DFT results

PBE+D3(BJ) run on rhombohedral BiPSTe2 (space group R3m, #160) finished: ρ = 6.726 g/cm^3, nearest-neighbor distance averaged over all atoms = 2.813 angstrom, length of lattice vector a = 3.996 angstrom, unit cell dimension c = 28.23 angstrom, ⟨d_NN⟩ (P site, 6-fold coordination) = 2.718 angstrom
PBE+D3 run on orthorhombic ordered Ge0.25Si0.75O2 (space group Cmmm, #65), (001) in-plane biaxial strain of +3% finished: theoretical band gap = 3.62 eV
r²SCAN+D3(BJ) run on cubic Mg-Li-Bi compound MgLiBi (space group F-43m, #216) finished: D(E) averaged from about 0.2 eV below to about 0.2 eV above E_F = 0.190 states/eV per atom, polycrystalline shear modulus in the Voigt-Reuss-Hill approximation = 19.54 GPa, Hill-averaged Young's modulus = 50.30 GPa, C11 = 53.49 GPa, C12 = 32.25 GPa, C44 = 29.37 GPa
HSE06@PBE run on cubic Ba2ZnTeO6 (space group Fm-3m, #225), (001) in-plane biaxial strain of +1% finished: theoretical E_g^dir = 2.304 eV
TPSS run on tetragonal RbBr2I (space group P4/mmm, #123) (remark: doubtful) finished: hole effective mass m_h* harmonically averaged over directions = 0.158 m_0
GGA-PBEsol run on tetragonal tin zinc telluride (Sn4ZnTe5) (space group I4/mmm, #139) finished: D(E) averaged from about 0.2 eV below to about 0.2 eV above E_F = 0.151 states/eV per atom
GGA-PBE run on W2MoS3Se3, freestanding sheet, +2.4% in-plane uniaxial strain perpendicular to the shortest lattice vector, other dimensions fixed (remark: doubtful) finished: electron affinity χ = 3.75 eV
GGA-PBEsol run on 6H-carborundum, P63mc (form 2) before relaxation finished: relative energy E_rel vs. the P63mc (form 1) polymorph = -0.30 meV per atom
HSE run on cubic PbCaZrTiO6 (space group F-43m, #216) finished: theoretical band gap = 4.01 eV
GGA-PBE run on tetragonal barium hafnium iron silicide (BaHfFe2Si2) (space group P4mm, #99), (100) in-plane biaxial strain of +1.6% finished: unit cell dimension c = 7.981 angstrom, ρ = 6.355 g/cm^3, nearest-neighbor distance averaged over all atoms = 2.535 angstrom, distance from iron to the closest atom in its first coordination shell = 2.306 angstrom, longest Fe–X distance (X = first-shell neighbor) = 2.814 angstrom, strain perpendicular to the (100) plane = -0.662 %
GGA-PBEsol run on rhombohedral ordered Hf0.6Ti0.4N (space group R-3m, #166), uniaxial strain ∥ [0001]: +1% finished: D(E) averaged from about 0.2 eV below to about 0.2 eV above E_F = 0.384 states/eV per atom, strain energy E_s = 1.174 meV per atom, axial stress under uniaxial loading (tensile positive) = 3.634 GPa
PBE+D3(BJ) run on cubic sodium magnesium trifluoride finished: effective mass of electrons = 0.55 m_0
GGA-PBE run on Ti3Mo3C2N4 (space group P-3m1), +2.4% shear strain between [11-20] and [1-100] finished: theoretical band gap = 0.00 eV
rigid-ion Morse (force field) run on tetragonal ordered Ba0.5Ca0.5TiO3 (space group P4/mmm, #123), (001) in-plane biaxial strain of +0.5% finished: lowest optical-branch frequency at the BZ center (negative for an imaginary mode) = 97.51 cm^-1
GGA-PBE run on trigonal MoVS3Se (space group P3m1, #156) finished: theoretical band gap = 0.00 eV
optB86b-vdW run on monoclinic ordered SnS0.5Se0.25Te0.25 (space group Pm, #6) finished: theoretical band gap = 0.43 eV
SevenNet-0 (machine-learned potential) run on Fe2Co3Ni3 (space group P-4m2) finished: E_form = -0.02 eV per atom
DFT-LDA run on AlGa3P4 (space group P-43m) finished: theoretical band gap = 1.43 eV
RPBE run on gallium monosulfide, freestanding sheet, in-plane uniaxial ε = +1%, ⊥ shortest lattice translation finished: strain energy E_s = 0.646 meV per atom, uniaxial stress (tension positive) = 0.678 N/m
GGA-PBEsol run on tetragonal ordered Sc0.5Ga0.5N (space group P4/mmm, #123), pressure: 3 GPa finished: volume = 10.3 Å³ per atom
SevenNet-l3i5 (machine-learned potential) run on ZrAlN2 (space group P-3m1) finished: polycrystalline shear modulus in the Voigt-Reuss-Hill approximation = 65.70 GPa, Hill-averaged Young's modulus = 179.1 GPa, C11 = 396.9 GPa, C12 = 114.1 GPa, C13 = 84.05 GPa, C33 = 635.4 GPa
PET-OMat-S (machine-learned potential) run on monoclinic diniobium pentoxide (space group P2/m, #10), uniaxial strain ∥ [010]: -3% finished: volume = 14.1 Å³ per atom; vs expt.: unstrained Nb2O5 (C2/c): volume = 11.91 Å³/atom (diffraction)
r²SCAN run on monoclinic niobium tungsten titanium oxide (Nb2WTiO8) (space group Pm, #6), +1.6% (001) biaxial strain, out-of-plane dimension fixed (remark: doubtful) finished: strain energy E_s = 8.743 meV per atom
MACE-MPA-0 (machine-learned potential) run on rhombohedral ruthenium cobalt silicide (RuCoSi4) (space group R-3m, #166) (remark: without LO-TO splitting) finished: highest optical phonon frequency at Γ = 334 cm^-1